Simulation summary

KAsTe2 [R3m, rhombohedral] by PBEsol → lowest optical phonon at the zone centre (negative if imaginary) 79.79 cm⁻¹, mean lattice thermal conductivity at 300 K 1.631 W/(m K), lattice thermal conductivity across the c axis at 300 K 1.885 W/(m K), lattice thermal conductivity along the c axis at 300 K 1.122 W/(m K), mean lattice thermal conductivity at 300 K with a single isotope of each element 1.639 W/(m K)
InZr2C [R3m, rhombohedral] by HSE06 → volume 18 Å³ per atom
tetragonal barium dioxide by HSE06 → theoretical band gap 3.8 eV
NaNCO [R3m, rhombohedral] by HSE06 → theoretical smallest direct gap 6.115 eV
Ca2BiSbO6 [R-3] by mBEEF → mean electron mass 0.55 electron masses
CdZnSrF6 [P312, trigonal], biaxial ε∥ = +2%, (0001) plane by MN15 → theoretical band gap 8.1 eV
KNbO3 [Amm2], -1.6% biaxial strain in the (010) plane by PBEsol → volume 13 Å³ per atom [experiment: unstrained KNbO3 (Amm2): volume 12.94 Å³/atom (diffraction)]
wurtzite indium monophosphide, [11-20] axis strained by -2.4%, remaining dimensions unchanged by PBEsol → theoretical smallest direct gap 0.644 eV [experiment: InP (P63mc): band gap 1.42 eV (nanostructure, 300 K, photoluminescence)]
As4Se3Te3 [Cm, monoclinic], biaxial ε∥ = -3%, (100) plane by r2SCAN+D3(BJ) → lowest optical phonon at the zone centre (negative if imaginary) 35.31 cm⁻¹
W2NbZrGe2 [P4mm, tetragonal] by r²SCAN → density 11.30 g/cm³, mean distance to the nearest neighbour 2.700 Å, lattice constant a 3.767 Å, lattice constant c 7.215 Å, mean distance from the W site to its 8 nearest neighbours 2.690 Å
Al5Nb3 [Cmmm, orthorhombic] by WC → density of states within about 0.2 eV of the Fermi level 0.492 states/eV per atom
Al3Ti6CN2 [C2/m, monoclinic], same cell size and shape as Hf6Al3CN2 by HSE06 → theoretical band gap 0.0 eV
ZnMg2O3 [P-6m2, hexagonal], biaxial ε∥ = +1%, (0001) plane by PBEsol+D3(BJ) → theoretical band gap 1.9 eV
MnN [I4/mmm] by MACE-MPA-0 (machine-learned potential) → volume 9 Å³ per atom
RuAsO4 [I4_1md, tetragonal] by HSE06 → density of states within about 0.4 eV of the Fermi level 0.206 states/eV per atom
CoFeB2 [Imm2, orthorhombic], same cell size and shape as FeRuB2 by HSE06 (remark: doubtful) → lowest optical phonon at the zone centre (negative if imaginary) 200.4 cm⁻¹
Na2K2SiCN4 [Cm, monoclinic] by r2SCAN+D4 → mean electron mass 0.60 electron masses
VSe2 (vanadium(IV) selenide) [R3m, rhombohedral] by rVV10 → lowest optical phonon at the zone centre (negative if imaginary) 117.4 cm⁻¹
VRbOBrCl3 [P1, triclinic] by PBEsol (remark: doubtful) → hole mass (harmonic mean over directions) 2.476 m_e
BaSb2O4 [R-3m, rhombohedral] by rVV10 → hole mass (harmonic mean over directions) 1.223 m_e
Ca2Ga2Se5 [P-3m1], on the lattice of Ca2Al2Se5 by M06-SX → theoretical band gap 1.2 eV
Be3HgS3Se [R3m, rhombohedral], ε_[11-20] = +2%, uniaxial by vdW-DF2 → theoretical smallest direct gap 0.856 eV
InPdNb3Hf [P1, triclinic] by r²SCAN → transverse speed of sound in a polycrystal 2.067 km/s, elastic Debye temperature 262.7 K
Zn3RhSc2 [R-3m, rhombohedral] by r²SCAN → volume 16 Å³ per atom